Calculated properties

1. Be2Cd3SeS4 (space group Cm): PBEsol (remark: without LO-TO splitting) highest zone-center phonon frequency 545 cm-1
2. Mg2V4CN (space group P-3m1, #164): MACE-MPA-0 (machine-learned potential) (remark: without LO-TO splitting) highest zone-center phonon frequency 586 cm-1
3. ScPd2Au (space group P4/mmm, #123): PET-OMat-S (machine-learned potential) (remark: without LO-TO splitting) highest zone-center phonon frequency 192 cm-1
4. NaH2N (space group P-421m, #113), biaxial ε_∥ = -1.5%, (001) plane: r²SCAN+D3(BJ) (remark: without LO-TO splitting) highest zone-center phonon frequency 3390 cm-1; vs measured: unstrained NaH2N (Fddd): highest zone-centre phonon = 3261 cm⁻¹ (powder, 295 K, Raman spectroscopy)
5. Mg2SnSiAs4 (space group I-4, #82): BEEF-vdW (remark: without LO-TO splitting) highest zone-center phonon frequency 359 cm-1
6. ordered CdSe0.2Te0.8 (space group I-4, #82): PET-OMAD-S (machine-learned potential) (remark: without LO-TO splitting) highest zone-center phonon frequency 174 cm-1
7. LaNiAs (space group P63/mmc, #194): r2SCAN (remark: without LO-TO splitting) highest zone-center phonon frequency 225 cm-1
8. Li3MoO3F3 (space group R3, #146), under an applied pressure of 4.5 GPa: PBEsol (remark: without LO-TO splitting) highest zone-center phonon frequency 933 cm-1